## ordered Cd$_{0.5}$Hg$_{0.5}$ZrS$_3$ (#155)
PBEsol results
calculated band gap: 0.79 eV

## HfSn2SiO8 (Pmmm)
PBE results
electron effective mass: 0.28 electron masses

## GeSi3O8 (P3m1)
MACE-MPA-0 (machine-learned potential) results
volume: 18.2 Å³ per atom

## fcc Nb
PBEsol results
volume: 18.0 Å³ per atom
lab value: Nb (Im-3m): volume = 18.07 Å³/atom (diffraction)

## Cu$_2$CdSnO$_4$ (copper cadmium tin oxide) (#12), -0.75% equibiaxial strain in (001)
PBE results
lattice constant a: 11.83 Å
lattice constant b: 3.269 Å
lattice constant c: 6.020 Å
density: 6.108 g/cm³
mean distance to the nearest neighbour: 1.938 Å
shortest distance from Cu to its first shell of neighbours: 1.858 Å

## Zr$_6$CN$_5$ (#10), under uniaxial strain of +1.2% in the [100] direction
PET-OMat-S (machine-learned potential) results
energy relative to the unstrained cell: 1.764 meV/atom
uniaxial stress, positive in tension: 3.811 GPa

## SnGe$_5$Se$_2$Te$_4$ (#8)
AM05 results
remark: doubtful: it includes the strain energy of another functional's geometry
formation energy: -0.14 eV per atom

## ReSTe (#187)
PBE results
magnetic moment: 0.07 μB per atom

## GaP (gallium phosphide), +2.4% equibiaxial strain in (001)
MACE-MPA-0 (machine-learned potential) results
remark: without LO-TO splitting
highest zone-center phonon: 323 cm⁻¹
lab value: unstrained GaP (zinc blende, F-43m): highest zone-centre phonon = 367 cm⁻¹ (Raman spectroscopy)

## Ba$_2$Cr$_2$MnO$_8$ (barium chromium manganese oxide) (#12)
PBE+U results
calculated gap between filled and empty bands at the mesh's k-points, which can be wider than the band gap (0 if under 0.1 eV): 0.74 eV

## 2H-SiC
SevenNet-l3i5 (machine-learned potential) results
shear modulus (Hill average): 122.8 GPa
Young's modulus (Hill average): 309.7 GPa
elastic constant C11: 392.5 GPa
elastic constant C12: 152.7 GPa
elastic constant C13: 98.49 GPa
elastic constant C33: 459.6 GPa
lab value: SiC (alpha, P63mc): shear modulus = 192 GPa (293 K); SiC (phase not stated): Young's modulus = 410 GPa (ceramic, sintered)

## Cd3S2Te (P3m1), -3% biaxial strain in the (0001) plane
CHGNet 0.3.0 (machine-learned potential) results
volume: 28.5 Å³ per atom

## LiF (lithium fluoride)
optB88-vdW results
volume: 8.2 Å³ per atom
lab value: volume = 8.17 Å³/atom (diffraction)

## LuGa$_2$AlO$_6$ (lutetium gallium aluminum oxide) (#146)
PBE results
calculated smallest direct gap: 3.366 eV

## MgSnS$_2$ (magnesium tin sulfide), two-dimensional crystal
HSE06@PBE results
remark: doubtful
ionization energy: 6.61 eV

## KCdI$_3$ (potassium cadmium iodide) (#221), at 8 GPa
PBEsol results
density of states within about 0.2 eV of the Fermi level: 0.151 states/eV per atom